DFT-PBE run on alpha-BiBO (remark: doubtful: it relaxed to a cell whose proportions differ from the given one's by over 8%) finished: theoretical band gap = 3.97 eV [measured: band gap = 4.55 eV (single crystal)]
WC run on cubic TiTa2 intermetallic [Fd-3m, no. 227], constrained to the HfTa2 lattice finished: net magnetic moment = 0.35 μB per atom
PET-OMat-S (machine-learned potential) run on hexagonal tantalum mononitride [P6_3/mmc, no. 194], -4.5% equibiaxial strain in (0001) finished: volume = 10.2 Å³ per atom [measured: unstrained TaN (P63/mmc): volume = 9.89 Å³/atom (diffraction)]
DFT-PBE run on monoclinic Cd5MgS3Se3 [Pm, no. 6] (remark: doubtful: it includes the strain energy of another functional's geometry) finished: formation energy = -0.74 eV per atom